Computed values

formula, symmetry, case, method, result, observed
AuNa₅O₂S, P4/mmm, -, PBE0@PBE, theoretical maximum gap around the Fermi energy 3.999 eV; theoretical HOMO-LUMO gap 3.999 eV, -
antimony trisulfide (Sb₂S₃), C2/m, "substitutional Ge on the Sb site (3-fold site), 1 of 12 replaced", r²SCAN+D3(BJ), theoretical maximum gap around the Fermi energy 1.015 eV; theoretical HOMO-LUMO gap 0.000 eV, "undoped Sb2S3 (stibnite, Pnma): band gap = 1.72 eV"
tetragonal barium tetrafluorostannate, -, "neutral Sn vacancy, 24-atom supercell", HSE06@PBE, theoretical maximum gap around the Fermi energy 4.706 eV; theoretical HOMO-LUMO gap 4.706 eV, -
Sb4Se3Te3, Pm, "neutral Se vacancy (site 5 of 6), 40-atom cell", PBE+D3(BJ), theoretical maximum gap around the Fermi energy 0.201 eV; theoretical HOMO-LUMO gap 0.201 eV, undoped Sb2Se1.5Te1.5 (alloy): optical gap = 0.09 eV (optical properties)
K2PtF6, P-3m1, -, HSE03, theoretical maximum gap around the Fermi energy 4.367 eV; theoretical HOMO-LUMO gap 4.367 eV, -
Al₂GaN₄Sc, Pm, "substitutional Hf on the Sc site, (010) biaxial strain ε = +3% (a {11-20} plane of the underlying hexagonal structure), substituted fraction 1/4", DFT (PBEsol), theoretical maximum gap around the Fermi energy 2.645 eV; theoretical HOMO-LUMO gap 0.000 eV, -
CdMgO₆Zn₄, Pmm2, "substitutional Cu on the Zn site (site 2 of 2), 1 of 8 replaced", r²SCANh, theoretical maximum gap around the Fermi energy 1.494 eV; theoretical HOMO-LUMO gap 1.494 eV; total spin moment m_s of the cell 1 Bohr magnetons; highest spin magnetic moment among all atomic sites 0.724 Bohr magnetons, -
AsIn₂P, P3m1, "substitutional Fe on the In site (next to 1 As and 3 P), 1 of 18 replaced", DFT (r2SCAN), theoretical maximum gap around the Fermi energy 0.215 eV; theoretical HOMO-LUMO gap 0.215 eV, -
ScInGaN3, P3m1, "Al substituting for Ga, 1 in 4", hybrid DFT (HSE06), theoretical maximum gap around the Fermi energy 2.943 eV; theoretical HOMO-LUMO gap 2.943 eV, -
LaNb₂O₈Y, C2, "substitutional Mo on the Nb site (site 2 of 2), 1 of 4 replaced", WC, theoretical maximum gap around the Fermi energy 2.448 eV; theoretical HOMO-LUMO gap 0.076 eV, -
Mo₃S₈W, Pmm2, -, DFT (LDA), theoretical maximum gap around the Fermi energy 0.711 eV; theoretical HOMO-LUMO gap 0.711 eV, -
Si2GeN4, P1, -, HSE06@PBE, theoretical maximum gap around the Fermi energy 5.301 eV; theoretical HOMO-LUMO gap 5.301 eV, -
Al5PAs4, R3m, -, HSE06@PBE, theoretical maximum gap around the Fermi energy 2.053 eV; theoretical HOMO-LUMO gap 2.053 eV, -
germanium nitride (Ge₃N₄), I-43d, "neutral F interstitial, 28-atom supercell", WC, theoretical maximum gap around the Fermi energy 1.651 eV; theoretical HOMO-LUMO gap 0.000 eV, -
Al₂H₂O₃S, -, 2D slab, vdW-DF-C09, theoretical maximum gap around the Fermi energy 1.944 eV; theoretical HOMO-LUMO gap 1.944 eV, -
Mo₂SSe₇W₂, Pm, "neutral Se vacancy (site 4 of 7), 24-atom supercell", hybrid DFT (HSE06), theoretical maximum gap around the Fermi energy 0.981 eV; theoretical HOMO-LUMO gap 0.981 eV, -
MgZn2HgSe4, Pmm2, "Cl substituting for Se (next to 2 Hg and 2 Zn), 1 in 16", PBE+D3(BJ), theoretical maximum gap around the Fermi energy 0.704 eV; theoretical HOMO-LUMO gap 0.000 eV, -
BaTiO3, Pmm2, under +0.8% of biaxial strain in the (100) plane, DFT (PBE), theoretical maximum gap around the Fermi energy 1.866 eV; theoretical HOMO-LUMO gap 1.866 eV, unstrained BaTiO3 (tetragonal perovskite): band gap = 3.2 eV (approximate value)
Ge₅Si₃, P3m1, "neutral Ge on the Si site (site 2 of 3), 32-atom supercell", hybrid DFT (HSE06), theoretical maximum gap around the Fermi energy 0.880 eV; theoretical HOMO-LUMO gap 0.880 eV, -
CaMg₂O₁₂S₃, P6₃/m, -, TPSS, theoretical maximum gap around the Fermi energy 6.066 eV; theoretical HOMO-LUMO gap 6.066 eV, -
boron nitride (BN), P-6m2, "neutral B vacancy (site 1 of 2), 36-atom supercell", r²SCANh, theoretical maximum gap around the Fermi energy 2.352 eV; theoretical HOMO-LUMO gap 0.000 eV; total spin moment m_s of the cell 2.999 Bohr magnetons; highest spin magnetic moment among all atomic sites 0.622 Bohr magnetons, undoped BN (P-6m2): optical gap = 6.04 eV (deep-UV cryogenic micro-photoluminescence of the exciton)
zinc oxide (ZnO), F-43m, "substitutional Ga on the Zn site, 1 of 16 replaced", r²SCAN+D4, theoretical maximum gap around the Fermi energy 1.049 eV; theoretical HOMO-LUMO gap 0.000 eV, "undoped ZnO (zinc blende, F-43m): band gap = 3.27 eV"
zircon-type hafnium silicate, -, -, DFT (PBE), theoretical maximum gap around the Fermi energy 5.309 eV; theoretical HOMO-LUMO gap 5.309 eV, HfSiO4 (amorphous): band gap = 6.0 eV
BrClHf₂N₂, R3m, "neutral Hf vacancy (site 2 of 2), 24-atom supercell", hybrid DFT (HSE06), theoretical maximum gap around the Fermi energy 1.094 eV; theoretical HOMO-LUMO gap 1.015 eV; total spin moment m_s of the cell 4 Bohr magnetons; highest spin magnetic moment among all atomic sites 0.545 Bohr magnetons, -